With DFT-r2SCAN, we obtain for chalcostibite copper antimony disulfide (at p = 6 GPa) (remark: without LO-TO splitting) a highest-frequency Γ mode without LO–TO splitting of 379 cm⁻¹. In the lab, CuSbS2 (chalcostibite, Pnma) shows a highest zone-centre phonon of 335 cm⁻¹ (film, Raman).
Calculations on In4S4TeSe (space group Imm2) (strained +1.5% in shear between [010] and [001]) with DFT-r2SCAN (remark: without LO-TO splitting) yield a highest-frequency Γ mode without LO–TO splitting of 346 cm⁻¹.
Calculations on GeBi2Te4 (space group R-3m) (under uniaxial strain of +1.5% in the [1-100] direction, other dimensions fixed) with GFN1-xTB (tight binding) yield an energy relative to the unstrained structure of 1.610 meV per atom and an axial stress under uniaxial loading (tensile positive) of 1.198 GPa.
With DFT-PBEsol, we obtain for high-temperature hexagonal barium aluminate (under uniaxial strain of +3% in the [0001] direction, other dimensions fixed) an energy relative to the unstrained structure of 8.153 meV per atom and an axial stress under uniaxial loading (tensile positive) of 6.070 GPa.
Calculations on LaPd4Cu (space group Cmmm) with r²SCAN+SOC yield a V/N of 17.8 A^3/atom.
With DFT-PBEsol, we obtain for LaLiBi2 (space group P4/nmm) (fixed LaPdBi2 cell) (remark: without LO-TO splitting) a highest-frequency Γ mode without LO–TO splitting of 373 cm⁻¹.
Calculations on RbKAuAs (space group P21/m) ((010) biaxial strain, ε = -2.25%) with DFT-PBEsol yield a lowest optical phonon frequency at Γ (imaginary shown as negative) of 39.40 cm⁻¹.
Calculations on Ti4Ta4CrMo (space group P-1) with DFT (LDA) yield an electronic DOS in a window of about ±0.4 eV centered on the Fermi energy of 1.305 states/eV per atom.
Calculations on ruthenium(III) oxide (space group C2/c) with SevenNet-l3i5 (machine-learned potential) (remark: without LO-TO splitting) yield a highest-frequency Γ mode without LO–TO splitting of 609 cm⁻¹.
Calculations on CaLa2Mg (space group P4mm) with DFT-PBEsol (remark: without LO-TO splitting) yield a highest-frequency Γ mode without LO–TO splitting of 194 cm⁻¹.
Calculations on Y2H2Se3S (space group Pm) with MACE-MPA-0+D3(BJ) (machine-learned potential) yield a highest zone-center phonon frequency of the computed cell of 2254 cm⁻¹ and a formation energy referenced to the Pmn21 phases of YHSe2 and YHS2 of 13.55 meV per atom.
Calculations on Y3Pt2Ga (space group P4/mmm) with DFT-HSE06 yield a ΔHf of -1.12 eV atom⁻¹.
With SG4, we obtain for YMg2SbO6 (space group R3) (remark: doubtful) a directional harmonic mean hole mass ⟨1/mh*⟩⁻¹ of 3.515 m₀.
With r²SCAN+rVV10, we obtain for InFeF6 (space group P-1) a V/N of 12.9 A^3/atom.
Calculations on MnFe3 (space group Pm-3m) with DFT-r2SCAN yield a lowest optical phonon frequency at Γ (imaginary shown as negative) of 200.9 cm⁻¹.
With optB88-vdW, we obtain for MgZnGeS4 (space group I-4) (+2.4% uniaxial strain along [110], other dimensions held) a calculated min. direct gap of 1.986 eV.
Calculations on AgCuMgSiSe4 (space group I-4) with DFT-r2SCAN yield a V/N of 23.5 A^3/atom.
Calculations on Ga5P4Sb (space group I-4) with PBEsol0 yield a calculated energy gap of 2.57 eV.
Calculations on K2MgGeSe2S2 (space group C2) with r²SCAN+rVV10 yield a formation energy referenced to the I-42m phases of K2MgGeSe4 and K2MgGeS4 of 5.810 meV per atom.
With MACE-MPA-0 (machine-learned potential), we obtain for Sr2HfSnO6 (space group C2/m) a ΔHf of -2.98 eV atom⁻¹.
With DFT-HSE06, we obtain for CoMoF6 (space group R-3) (remark: not the ground state) a ΔHf of -2.60 eV atom⁻¹.
With DFT-PBEsol, we obtain for NaBaAgSnTe4 (space group I-4) a directional harmonic mean hole mass ⟨1/mh*⟩⁻¹ of 0.751 m₀ and a highest zone-center phonon frequency of the computed cell of 182.4 cm⁻¹.
With DFT-r2SCAN, we obtain for NaSnH (space group P21/m) (remark: without LO-TO splitting) a highest-frequency Γ mode without LO–TO splitting of 1463 cm⁻¹.
With GFN1-xTB (tight binding), we obtain for WSe3 (space group Im-3) (-3% biaxial strain in the (001) plane, other dimensions held) (remark: without LO-TO splitting) a highest-frequency Γ mode without LO–TO splitting of 332 cm⁻¹.
With DFT (LDA), we obtain for InGeS3 (space group C2/m) (-1% biaxial strain in the (001) plane) an energy relative to the unstrained structure of 0.909 meV per atom and an average in-plane stress (σxx + σyy)/2 (tensile > 0) of -0.703 GPa.
Calculations on MgGeSe2 (space group P63mc) (fixed MgGeS2 cell) with r²SCAN+rVV10 yield a mean NN distance of 2.502 Å and an average Se-site bond length (first coordination sphere) of 2.525 Å.
Calculations on NbAu (space group P4/mmm) with BEEF-vdW yield a ΔHf of -0.04 eV atom⁻¹.
Calculations on K3NaN4Br2 (space group Cm) with DFT-PBEsol yield a lowest optical phonon frequency at Γ (imaginary shown as negative) of 46.40 cm⁻¹.
With DFT (LDA), we obtain for CsRb2Au3 (space group P4/mmm) a directional harmonic mean hole mass ⟨1/mh*⟩⁻¹ of 0.162 m₀.
With GW (G0W0 from PBE), we obtain for beta-sodium disulfide ((0001) biaxial strain, ε = +2%) a calculated energy gap of 3.05 eV.
Calculations on Pb4Cd2SeS3Te2 (space group Cm) with DFT-PBEsol yield a calculated energy gap of 0.31 eV.
Calculations on BeCdSnSiP4 (space group I-4) with DFT-PBEsol yield a lowest optical phonon frequency at Γ (imaginary shown as negative) of 91.07 cm⁻¹, a relative permittivity εr (electronic contribution, averaged over directions) of 11.37 and a direction-averaged n(0) of 3.371.